DFT results

| Formula | Space group | Functional | Remark | Result | measured |
|---|---|---|---|---|---|
| Sn₂RuSc₃Y₂ | No. 123 | r²SCAN | the magnetic order is undecided | maximum atomic magnetic moment μ_max 0.40 Bohr magnetons; magnetization 0.00 T; spin polarization ratio at the Fermi energy (absolute value) 0.00 %; energy by which FM order is favored over the best competing order -1 meV per magnetic atom | - |
| SrCa3Ni13 | R3m | r²SCAN | the magnetic order is undecided | maximum atomic magnetic moment μ_max 0.58 Bohr magnetons; magnetization 0.00 T; spin polarization ratio at the Fermi energy (absolute value) 0.00 %; energy by which FM order is favored over the best competing order -1 meV per magnetic atom | - |
| Fe₂Sr₃O₆ | No. 167 | r2SCAN+U | - | maximum atomic magnetic moment μ_max 3.98 Bohr magnetons; magnetization 0.00 T; energy by which FM order is favored over the best competing order -1 meV per magnetic atom | - |
| tetragonal MnLiO₂ | - | HSE06 | - | maximum atomic magnetic moment μ_max 3.27 Bohr magnetons; magnetization 0.00 T; energy by which FM order is favored over the best competing order -63 meV per magnetic atom | MnLiO2 (Pmmn): ordered moment 3.69 μB (for Mn, at 11 K, by neutron diffraction, on a powder) |